Computed values

Within DFT-PBE, an isolated sheet of PbBr₂ is found to have an ionization potential (IP) of 7.02 eV.

Within DFT-PBEsol, the (100) surface of SiGe (C2/m) (12.8 Å film, hydrogen-capped) is found to have an ionization potential (IP) of 4.50 eV.

Within revPBE, rhombohedral ordered Ga₀.₆Al₀.₄P (11-20) (R3m, #160) (7.8 Å film) is found to have an ionization potential (IP) of 5.32 eV.

Within DFT-PBEsol, tetragonal ordered Sc₀.₅In₀.₅N (001) (I4₁/amd, #141) (4.5 Å film) is found to have an ionization potential (IP) of 3.85 eV.

An isolated sheet of monoclinic ordered W₀.₅Mo₀.₅S₀.₅Se₁.₅ (Cm, #8) (1 layer) was studied in optB88-vdW (remark: doubtful), where its ionization potential (IP) equals 5.53 eV.

Within PBE0@PBE, trigonal LuLaO₃ (11-20) (P3m1, #156) (5.6 Å film) is found to have an ionization potential (IP) of 5.83 eV.

Within DFT-PBEsol, the (001) surface plane of altaite (PbTe) (16.1 Å film) is found to have an ionization potential (IP) of 4.58 eV. Measurements on PbTe (Fm-3m) find an ionisation energy of 5 eV (photoemission threshold).

trigonal AlSrGeH (11-20) (P3m1, #156) (4.2 Å film) was studied in DFT-PBEsol, where its ionization potential (IP) equals 3.74 eV.

Within DFT-PBE, 2H-SiC (10-10) (5.4 Å film, hydrogen-capped) is found to have an ionization potential (IP) of 5.06 eV.

trigonal AlIn₂P₃ (11-20) (P3m1, #156) (4.1 Å film) was studied in DFT-PBEsol, where its ionization potential (IP) equals 5.64 eV.

Within PBE+D3(BJ), a sheet of Hf2TiS6 (C2/m) (2 layers) is found to have an ionization potential (IP) of 6.10 eV.

trigonal Al₃PAs₂ (11-20) (P3m1, #156) (4.0 Å film) was studied in PBE0@PBE, where its ionization potential (IP) equals 6.57 eV.

A sheet of Hf2N2ClBr (R3m) (1 layer) was studied in r²SCAN+rVV10 (remark: doubtful), where its ionization potential (IP) equals 6.64 eV.

Within DFT-PBEsol, monoclinic ordered In₀.₂Ga₀.₈As₀.₆Sb₀.₄ (010) (Cm, #8) (6.3 Å film) is found to have an ionization potential (IP) of 4.84 eV.

Within DFT-PBE, hexagonal Mg₂PCl (11-20) (P-6m2, #187) (9.0 Å film) is found to have an ionization potential (IP) of 5.00 eV.

Within PBE+D3(BJ), a sheet of SnSSe (C2/m) (2 layers) is found to have an ionization potential (IP) of 6.08 eV.

Within PBE+D3(BJ), an isolated sheet of monoclinic In₃TeSeS (Cm, #8) (3 layers) (remark: doubtful) is found to have an ionization potential (IP) of 5.20 eV.

The (010) surface of YScN2 (C2/m) (6.7 Å film) was studied in DFT-PBE, where its ionization potential (IP) equals 3.06 eV.

Within DFT-PBE, the (001) surface of karrooite (MgTi2O5) (Cmcm) (5.1 Å film) is found to have an ionization potential (IP) of 6.02 eV.

Within DFT (r2SCAN), an isolated sheet of β-GaS (1 layer) is found to have an ionization potential (IP) of 6.50 eV. Measurements on GaS (P63/mmc) find an ionisation energy of 6.5 eV (ultraviolet photoemission in ultrahigh vacuum).

rhombohedral ZnK₄P₂ (11-20) (R-3m, #166) (11.2 Å film) was studied in DFT (r2SCAN), where its ionization potential (IP) equals 2.73 eV.

Within LAK, an isolated sheet of 1T-HfS₂ (P-3m1, #164) (3 layers) is found to have an ionization potential (IP) of 6.84 eV.

Within DFT-PBEsol, t-ZrO₂ (100) (5.4 Å film) is found to have an ionization potential (IP) of 5.01 eV.

orthorhombic Ge (001) (Cmcm, #63) (6.6 Å film, hydrogen-capped) was studied in DFT (r2SCAN), where its ionization potential (IP) equals 4.48 eV.